MgSrAu₂Zn₂ (P-3m1)
functional: DFT (PBEsol)
resistivity ρ at 300 K: 11 micro-ohm cm

Cd₄Zn₃S₆Se (R3m)
functional: r2SCAN0
computed lowest direct bandgap: 2.702 eV

SrErIr4 (F-43m)
functional: DFT (r2SCAN)
atomic volume: 18 Å3/atom

CrPd₂Ni₃P₃ (Amm2)
functional: hybrid DFT (HSE06)
atomic volume: 12 Å3/atom

HfTi₂ (P6/mmm), at the lattice parameters of HfZr₂
functional: DFT (r2SCAN)
remark: without LO-TO splitting
highest-frequency Γ mode without LO–TO splitting: 145 1/cm

TiPdAu (I4mm)
functional: hybrid DFT (HSE06)
lowest zone-center optical phonon frequency (negative if imaginary): 135.6 1/cm

Li2ScBiTe4 (P2/m)
functional: DFT (PBEsol)
S-wave velocity of the polycrystalline material: 1.913 km/s
elastic-constant Debye temperature T_D: 210.9 K

LuZr₂N₃ (I4/mmm)
functional: DFT (r2SCAN)
computed band gap: 0.0 eV

In2Al2NAs3 (P-4m2)
functional: DFT (PBEsol)
computed band gap: 0.0 eV

Cd₃Pt₂Au (P4/mmm)
functional: DFT (r2SCAN)
DOS within ~0.4 eV of E_F: 0.264 states/eV per atom
maximum phonon frequency at Γ (simulation cell): 170.0 1/cm

iron platinum (FePt) (P4/nmm)
functional: hybrid DFT (HSE06)
remark: doubtful: it relaxed to a cell whose proportions differ from the given one's by over 8%
total magnetic moment per atom: 1.8 μB per atom
measured: FePt (L1_0, P4/mmm): saturation moment per atom = 1.7 μB (approximate value, magnetometry)

MgCd₂ZnSe₄ (R3m)
functional: DFT (PBEsol)
K_0: 53 GPa

TaNiSi (F-43m), (001) in-plane biaxial strain of -2%
functional: DFT (r2SCAN)
remark: doubtful
basal-plane resistivity due to electron-phonon scattering at room temperature: 65.68 micro-ohm cm
c-axis resistivity due to electron-phonon scattering at room temperature: 74.47 micro-ohm cm
electron-phonon coupling constant λ: 1.166
electron mean free path λ (300 K): 1.571 nm

In₅AlAs₂Sb₄ (P3m1), (0001) in-plane biaxial strain of +1%
functional: SCAN+rVV10
atomic volume: 32 Å3/atom

ZnZr (P-3m1), at the lattice parameters of MgZr
functional: hybrid DFT (HSE06)
DOS within ~0.2 eV of E_F: 0.533 states/eV per atom
average band velocity magnitude at E_F: 3.876 10⁵ m/s

MoO₂I₂ (C2/c), at p = 6 GPa
functional: vdW-DF-cx
atomic volume: 22 Å3/atom

Mn₂RhIn (F-43m)
functional: PET-OMat-S (machine-learned potential)
remark: not the ground state; without LO-TO splitting
highest-frequency Γ mode without LO–TO splitting: 214 1/cm

CsRb₅Au₂Br₄ (C2/m)
functional: PET-OMAD-S (machine-learned potential)
atomic volume: 41 Å3/atom

HfAuGa (F-43m)
functional: HSE12
computed band gap: 0.9 eV

SnPbGe3Si3 (Pm), +1% biaxial strain in the (001) plane
functional: DFT (PBEsol)
remark: without LO-TO splitting
highest-frequency Γ mode without LO–TO splitting: 378 1/cm

CsSeO4 (P-1)
functional: PBEsol+D3
remark: doubtful: it includes the strain energy of another functional's geometry
heat of formation: -1.1 eV/atom

MoSi2-type Au2Al (I4/mmm), +1% biaxial strain in the (001) plane
functional: DFT-LDA
remark: without LO-TO splitting
highest-frequency Γ mode without LO–TO splitting: 212 1/cm

Ba₂WO₅ (Pnma), under uniaxial strain of +3% in the [001] direction
functional: hybrid DFT (HSE06)
computed band gap: 4.3 eV
measured: unstrained Ba2WO5 (Pnma): band gap = 3.9 eV (powder, UV-vis diffuse reflectance)

Sr₂CaInN (P4/mmm)
functional: DFT (PBEsol)
heat of formation: -0.6 eV/atom

rocksaline MgMoN₂, at p = 3 GPa
functional: DFT (r2SCAN)
VRH shear modulus G: 210.7 GPa
E_Hill: 505.0 GPa
elastic modulus C11: 595.8 GPa
elastic modulus C12: 176.5 GPa
elastic modulus C13: 99.85 GPa

Ba₂LaO₃F (P4/nmm)
functional: AM05
remark: doubtful: it includes the strain energy of another functional's geometry
heat of formation: -3.2 eV/atom

BaSrAl₄O₈ (P1)
functional: rigid-ion Morse (force field)
VRH shear modulus G: 35.63 GPa
E_Hill: 90.69 GPa
maximum phonon frequency at Γ (simulation cell): 877.9 1/cm
Poisson's ratio from the Hill-averaged bulk and shear moduli: 0.273
longitudinal wave velocity of the polycrystalline aggregate: 5.381 km/s
S-wave velocity of the polycrystalline material: 3.009 km/s

cuprite (cuprous oxide), under biaxial strain of +3% in the (111) plane, other dimensions fixed
functional: WC
computed lowest direct bandgap: 0.385 eV
measured: unstrained Cu2O (Pn-3m): band gap = 2.1 eV (direct)

Mg₃PtAl₃Si₂ (P-62m)
functional: rSCAN
remark: doubtful: it includes the strain energy of another functional's geometry
heat of formation: -0.4 eV/atom

Sn8S3SeTe4 (R-3m)
functional: PET-OMat-S (machine-learned potential)
remark: without LO-TO splitting
highest-frequency Γ mode without LO–TO splitting: 145 1/cm

ordered Zn₀.₅Hg₀.₅S (I-42d)
functional: DFT (PBEsol)
m_e*: 0.07 m_e

MoCu₃ (P4/mmm)
functional: WC
DOS within ~0.2 eV of E_F: 0.498 states/eV per atom
average band velocity magnitude at E_F: 5.366 10⁵ m/s